Computed values

PbSnSe2 (R-3m) was studied in r²SCAN (remark: doubtful: it includes the strain energy of another functional's geometry), where its formation enthalpy equals -0.55 eV/atom. The (100) surface of TiSi2-type titanium digermanide (3.8 Å thick film) was studied in PBEsol, where its avg. NN distance r_NN equals 2.522 Å, its film thickness measured between the outermost atomic centers equals 2.395 Å and its shortest interatomic contact equals 2.446 Å. HfGeSi4N8 (#1) was studied in PET-OMat-S (machine-learned potential), where its V/N equals 10.9 Å3/atom. Within PBEsol, LaYSi (#139) is found to have a lowest zone-centre optic mode frequency (negative when imaginary) of 55.60 cm⁻¹. Within PBEsol, HfZr2N4 (#74) (remark: doubtful) is found to have a formation enthalpy of -1.71 eV/atom. Hf2ZrS6 (#12) was studied in PBE+D3(BJ), where its formation enthalpy equals -1.68 eV/atom. Within HSE06@PBE, a two-dimensional (2D) nanosheet of WMoSe4 (#12) (2 ML) is found to have an IP of 5.16 eV. The (001) surface of rock-salt TiC (Fm-3m) (6.4 Å film) was studied in PBEsol, where its avg. NN distance r_NN equals 2.113 Å, its film thickness measured between the outermost atomic centers equals 4.342 Å and its shortest interatomic contact equals 2.076 Å. The (10-10) surface of AuCu3Sn4 (P-3m1) (3.6 Å film) was studied in PBE+D3(BJ), where its work function Φ equals 4.22 eV. The (100) surface of gallium phosphate (#82) (9.9 Å thick film) was studied in r²SCAN, where its conduction band minimum below the vacuum level equals 5.05 eV. As measured, undoped NaSnP (P63mc) has a band gap of 0.95 eV (powder, diffuse reflectance). Si replacing P in NaSnP (#36) (1 in every 8, with +1% equibiaxial strain parallel to (10-10) in the ordered crystal's frame) was studied in PBE, where its calculated maximum gap around the Fermi energy equals 0.354 eV and its calculated occupied-unoccupied gap equals 0.000 eV. A neutral vacant Ge site (next to 1 Ge and 3 Si) in SiGe (#40) (32-atom host supercell, Ge-rich regime) was studied in PBEsol (remark: doubtful: a label or description may not fit the structure that was computed), where its defect formation energy equals 2.44 eV. Within PBEsol, the (110) surface of titanium disulfide (#122) (7.6 Å thick film) is found to have a conduction band minimum below the vacuum level of 5.50 eV. The (100) surface of IrPtGeSi (#31) (10.8 Å thick film) was studied in optB86b-vdW, where its electronic DOS in a window of about ±0.2 eV centered on the Fermi energy equals 0.371 states/eV per atom. Within PET-OMat-S (machine-learned potential), the (001) surface of Hf2TiC3 (#71) (9.6 Å thick film) is found to have a γ_surf of 3.11 J m⁻². CSiO4 (#150) was studied in PBEsol (remark: doubtful: it includes the strain energy of another functional's geometry), where its formation enthalpy equals -1.66 eV/atom.